Computed values

BaPbFeBiO6 (F-43m), spins alternating (111) planes / PBE / largest on-site spin moment: 2.380 μ_B
In3AlP2Bi2 (R3m, rhombohedral) / vdW-DF-cx / near-Fermi-level density of states (DOS, window half-width ≈ 0.2 eV): 0.154 states/eV per atom
VNb2Ti3N6 (Amm2, orthorhombic), ε_biax = +3% in the (001) plane, all other strains zero / r2SCAN / near-Fermi-level density of states (DOS, window half-width ≈ 0.4 eV): 0.470 states/eV per atom / strain energy E_s: 38.10 meV atom⁻¹ / average in-plane stress (tensile positive): 19.70 GPa
TiSi2O6 (C2, monoclinic), ε_biax = +1% in the (100) plane / PBEsol / cell parameter a: 9.375 angstrom / b-axis lattice constant: 5.015 angstrom / unit-cell parameter c: 5.745 angstrom / volumetric mass density: 2.460 g cm⁻³ / nearest-neighbor distance averaged over all atoms: 1.647 angstrom / minimum distance from Ti to its nearest neighbors: 1.803 angstrom
SnGe5Se6 (Pm, monoclinic), ε_biax = +1% in the (001) plane, all other strains zero / vdW-DF-C09 / computed lowest direct band-gap energy E_dir: 0.209 eV
CsCl-type RhAl / CHGNet 0.3.0 (machine-learned potential) / volume per atom: 13.6 Å³/atom
Ti2Mo9Cu (C2/m), +3.38% shear strain between [100] and [001] / EAM (force field) / strain energy E_s: 5.758 meV atom⁻¹ / shear stress component: 3.454 GPa
MgNaAs (P4/nmm, tetragonal), -1% [100] uniaxial strain / PBEsol+SOC / computed E_gap: 0.92 eV
rutile-type iron difluoride, keeping the MnF2 lattice / PBEsol / mean bond length between the Fe site and its 6 nearest neighbours: 2.124 angstrom
SnMgS3 (R3m, rhombohedral) / rev-vdW-DF2 / volumetric mass density: 3.705 g cm⁻³ / nearest-neighbor distance averaged over all atoms: 2.531 angstrom / cell parameter a: 3.821 angstrom / unit-cell parameter c: 25.44 angstrom / mean bond length between the Mg site and its 6 nearest neighbours: 2.732 angstrom
ZrVS4 (P-6m2) / PBE+D3(BJ) / volumetric mass density: 3.936 g cm⁻³ / nearest-neighbor distance averaged over all atoms: 2.467 angstrom / cell parameter a: 3.358 angstrom / unit-cell parameter c: 11.69 angstrom / mean bond length between the V site and its 6 nearest neighbours: 2.409 angstrom
AlTa3C2 (P63/mmc, hexagonal) / r2SCAN / cell parameter a: 3.090 angstrom / unit-cell parameter c: 19.21 angstrom / volumetric mass density: 12.41 g cm⁻³ / nearest-neighbor distance averaged over all atoms: 2.303 angstrom; vs experiment: a = 3.1, c = 19.2 Å (293 K, diffraction), density 12.2 g/cm³ (theoretical density from lattice parameters)
Fe3CrO6 (R3, rhombohedral), ε_biax = +2% in the (0001) plane / PBE / largest on-site spin moment: 3.505 μ_B / average in-plane stress (tensile positive): 6.460 GPa
Mg2Cd6S3Se5 (Cm) / r2SCAN / computed lowest direct band-gap energy E_dir: 1.479 eV
K2NiF4-type distrontium titanate, ε_biax = +2% in the (110) plane, all other strains zero / PBE (remark: doubtful) / direction-averaged hole mass m_h (harmonic mean): 1.564 m_0
GeSi7 (Cm, monoclinic), starting from the monoclinic Cm structure / PBEsol / heat of formation: 0.01 eV/atom
C15 Zn2Mg / rVV10 / heat of formation: -0.11 eV/atom; vs experiment: Zn2Mg (P63/mmc): formation enthalpy -32.7 kJ/mol (298 K, tin solution calorimetry)
ZrS2 (zirconium disulphide) (Fm-3m, cubic) / WC (remark: doubtful) / near-Fermi-level density of states (DOS, window half-width ≈ 0.2 eV): 0.198 states/eV per atom
SnCaO2S (P4/mmm, tetragonal) / SevenNet-0 (machine-learned potential) / G_H: 57.58 GPa / Hill Young's modulus E_H: 146.4 GPa / elastic stiffness constant C11: 256.0 GPa / elastic stiffness constant C12: 74.69 GPa / elastic stiffness constant C13: 41.07 GPa / elastic stiffness constant C33: 165.2 GPa
VWS2Te2, 2D slab, under an in-plane biaxial strain of +1.5% / PBE / total magnetic moment per atom: 0.00 μ_B/atom
AlSc4N5 (R-3m, rhombohedral) / PBEsol / volume per atom: 10.6 Å³/atom
ZrTi7N8 (P2/m), +1.2% uniaxial strain along [001] / MACE-MPA-0 (machine-learned potential) / volume per atom: 10.0 Å³/atom
ZrPt2SnS8 (P2) / rev-vdW-DF2 (remark: doubtful) / conduction-band effective mass: 1.19 m_0
corderoite (Hg3S2Cl2) / r2SCAN (remark: without LO-TO splitting) / ω_max(Γ): 311 1/cm